{"formula": "Al3GaTe2SeS", "sg": "Cm", "xc": "PET-OMat-S+D3(BJ) (machine-learned potential)", "volume [Å³ per atom]": 27}
{"formula": "Sn3PbSi2", "sg": "Imm2, No. 44", "case": "ε_biax = +1.2% in the (100) plane", "xc": "DFT-r2SCAN", "volume [Å³ per atom]": 31}
{"formula": "Cs3WO3F3", "sg": "R3, No. 146", "xc": "PET-OMat-S (machine-learned potential)", "volume [Å³ per atom]": 23}
{"formula": "W2Mo3", "sg": "Fmmm, No. 69", "xc": "PET-OMat-S (machine-learned potential)", "volume [Å³ per atom]": 16}
{"formula": "BiGaO3", "sg": "Cm, No. 8", "case": "P = 6 GPa", "xc": "DFT-PBEsol", "volume [Å³ per atom]": 12}
{"formula": "YNbO4", "sg": "Cmc21", "xc": "MACE-MPA-0 (machine-learned potential)", "volume [Å³ per atom]": 14, "experimental value": "YNbO4 (C2/c): volume = 12.22 Å³/atom (diffraction)"}
{"formula": "In8N5P3", "sg": "P3m1", "xc": "DFT-r2SCAN", "volume [Å³ per atom]": 19}
{"formula": "ZrPtPdMg", "sg": "F-43m, No. 216", "xc": "DFT-PBEsol", "volume [Å³ per atom]": 17}
{"formula": "NiCo2Si2", "sg": "P3m1, No. 156", "xc": "HSE03", "volume [Å³ per atom]": 11}
{"formula": "HfGe2SiO8", "sg": "I-4m2, No. 119", "xc": "DFT (LDA)", "volume [Å³ per atom]": 10}
{"formula": "VNiSi", "sg": "Imma, No. 74", "xc": "DFT-PBEsol", "volume [Å³ per atom]": 12}
{"formula": "GaAl3As3Sb", "sg": "Cm, No. 8", "case": "ε_biax = -1.5% in the (100) plane", "xc": "DFT-PBEsol", "volume [Å³ per atom]": 24}
{"formula": "rock-salt barium monoxide", "xc": "DFT-r2SCAN", "volume [Å³ per atom]": 21}
{"formula": "HfTi4S10", "sg": "C2/m", "case": "-0.8% biaxial strain in the (001) plane", "xc": "r2SCAN+rVV10", "volume [Å³ per atom]": 20}
{"formula": "ZnHfN2", "sg": "R-3m", "xc": "SevenNet-l3i5 (machine-learned potential)", "volume [Å³ per atom]": 11}
{"formula": "B20 nickel monosilicide", "sg": "P213, No. 198", "xc": "r2SCAN+SOC", "volume [Å³ per atom]": 11, "experimental value": "NiSi (Pnma): volume = 12.10 Å³/atom (diffraction)"}
{"formula": "trigonal barium disilicide", "sg": "P-3m1, No. 164", "xc": "MS0", "volume [Å³ per atom]": 26, "experimental value": "volume = 25.20 Å³/atom (diffraction)"}
{"formula": "Rb2MoCl4Br2", "sg": "I4/mmm, No. 139", "xc": "DFT-HSE06", "volume [Å³ per atom]": 32}
{"formula": "InGaSSe2", "sg": "R3m, No. 160", "xc": "optB88-vdW", "volume [Å³ per atom]": 25}
{"formula": "ScAlN2", "sg": "I41/amd", "case": "-1.5% biaxial strain in the (110) plane", "xc": "DFT-r2SCAN", "volume [Å³ per atom]": 10}
{"formula": "ZrTa2Rh9", "sg": "P-3m1, No. 164", "xc": "r2SCAN+rVV10", "volume [Å³ per atom]": 15}
{"formula": "Ba3S2Se", "sg": "P-3m1, No. 164", "xc": "PET-OMat-S (machine-learned potential)", "volume [Å³ per atom]": 35}
{"formula": "Ta4AlW5", "sg": "P4/mmm, No. 123", "case": "ε_biax = +1% in the (001) plane", "xc": "DFT-PBEsol", "volume [Å³ per atom]": 16}
{"formula": "La5YAl2C2", "sg": "I4/mmm, No. 139", "xc": "DFT-PBEsol", "volume [Å³ per atom]": 26}